As measured, unstrained TiO2 (rutile, P42/mnm) has a smallest direct gap of 3.2 eV. We ran GW (G₀W₀@PBE) on rutile TiO2 (P42/mnm) (+2.25% biaxial strain in the (001) plane) and found that its theoretical Eg (direct) is 3.099 eV.
We ran HSE06@PBE on a sheet of Ga4Te2SeS (+2% uniaxial strain along a shortest lattice vector, other dimensions held) and found that its theoretical Eg (direct) is 2.205 eV.
When hexagonal ordered AlSe0.5S0.5 (P-6m2) (biaxial ε∥ = +1.6%, (0001) plane) is calculated with PBEsol0, the theoretical Eg (direct) is 3.579 eV.
As measured, GeSe (Pnma) has a smallest direct gap of 1.21 eV (orthorhombic layered, 300 K, photoreflectance). We ran HSEsol on α-germanium(II) selenide (Pnma) and found that its theoretical Eg (direct) is 1.310 eV.
Experiment gives Cd0.25Zn0.75O (alloy, P63mc) a band gap of 2.46 eV (film, near-band-edge luminescence). We ran HSE06@PBE on monoclinic ordered Cd0.25Zn0.75O (Cm) and found that its theoretical Eg (direct) is 1.956 eV.
We ran HSEsol on monoclinic TiPtS2Se2 (P2/m) and found that its theoretical Eg (direct) is 1.009 eV.
When trigonal dipotassium hexafluorostannate (K2SnF6) (P-3) is calculated with HSE06@PBE, the theoretical Eg (direct) is 7.728 eV.
When unstrained MgCl2 (R-3m) is measured, the band gap is 9.2 eV. We ran r²SCAN+D3(BJ) on beta-anhydrous magnesium chloride (biaxial ε∥ = +0.5%, (0001) plane) and found that its theoretical Eg (direct) is 6.344 eV.